- Cs3Mo2Br9 (R3m): r²SCAN+U+rVV10 theoretical density 4.64 g/cm3, energy relative to competing phases 8 meV per atom
- L12 YPt$_3$ (Pm-3m): r²SCAN theoretical density 16.28 g/cm3, energy relative to competing phases -61 meV per atom, crystal binding energy relative to isolated atoms 6.35 eV atom⁻¹, density of states at the Fermi level 0.72 per eV per atom
- Ra$_2$NiTeO$_6$ (Fm-3m): r²SCAN theoretical density 8.71 g/cm3, crystal binding energy relative to isolated atoms 4.68 eV atom⁻¹
- Mg$_4$VO$_5$ (I4/mmm): r²SCAN largest site-resolved magnetic moment 2.12 μB, net magnetization 0.00 T, energetic preference for ferromagnetism over the lowest-lying alternative ordering -262 meV per magnetic atom
- NH$_4$Br$_2$ (I4mm): r²SCAN+rVV10 theoretical density 2.55 g/cm3, energy relative to competing phases 33 meV per atom, crystal binding energy relative to isolated atoms 2.92 eV atom⁻¹
- Li7TaO6 (R3): r²SCAN theoretical density 4.22 g/cm3, energy relative to competing phases 35 meV per atom, crystal binding energy relative to isolated atoms 4.95 eV atom⁻¹
- tetragonal LaOCl (P4/nmm): r²SCAN+rVV10 valence-band-edge weight projected onto oxygen p orbitals 75 %
- Mn2VO6 (P42/mnm): r²SCAN theoretical density 5.06 g/cm3, energy relative to competing phases 5 meV per atom, crystal binding energy relative to isolated atoms 5.36 eV atom⁻¹
- YGaTe2 (R-3m): r²SCAN+D4 formation enthalpy -1.07 eV atom⁻¹
- KCoF$_4$ (C2/c): r²SCAN+U largest site-resolved magnetic moment 3.07 μB, net magnetization 0.00 T, energetic preference for ferromagnetism over the lowest-lying alternative ordering -59 meV per magnetic atom
- HfNF (P2$_1$/c): r²SCANh formation enthalpy -2.88 eV atom⁻¹
- GeO2 (P63mc): r²SCAN magnetic moment 0.00 μB/atom
- MgAl$_2$H$_8$ (P2): r²SCAN+rVV10 theoretical density 1.42 g/cm3, energy relative to competing phases 19 meV per atom, crystal binding energy relative to isolated atoms 2.66 eV atom⁻¹; vs expt.: MgAl2H8 (P-3m1): density = 1.1 g/cm³
- MgVO$_3$ (Cmcm): r²SCAN+rVV10 G-modulus 36 GPa, E-modulus 97 GPa
- (PH$_4$)(HF$_2$) (Cmme): r²SCAN+D4 formation enthalpy -0.85 eV atom⁻¹
- Li$_4$Mn$_2$As$_3$ (C222): r²SCAN formation enthalpy -0.70 eV atom⁻¹
- FeInF6 (R-3): r²SCAN+U formation enthalpy -2.72 eV atom⁻¹
- Tl2SeO3 (Cm): r²SCAN volume 21.1 Å³/atom
- CuCo$_2$S$_4$ (Fd-3m): r²SCAN+rVV10 volume 14.8 Å³/atom; vs expt.: volume = 15.14 Å³/atom (diffraction)
- SrCdHf2S6 (P-31m): r²SCAN+rVV10 theoretical density 5.05 g/cm3, energy relative to competing phases 49 meV per atom, crystal binding energy relative to isolated atoms 5.22 eV atom⁻¹
- MnZr$_6$I$_{12}$ (R-3): r²SCAN+U+rVV10 volume 33.6 Å³/atom
- Sr4Ag2C6Se5 (P-1): r²SCAN+rVV10 magnetic moment 0.00 μB/atom
- ScTa$_3$N$_4$ (P6$_3$/mmc): r²SCAN volume 10.7 Å³/atom
- Sr2Sb3 (I4/mmm): r²SCAN theoretical density 5.30 g/cm3, energy relative to competing phases 109 meV per atom, crystal binding energy relative to isolated atoms 3.10 eV atom⁻¹, density of states at the Fermi level 0.47 per eV per atom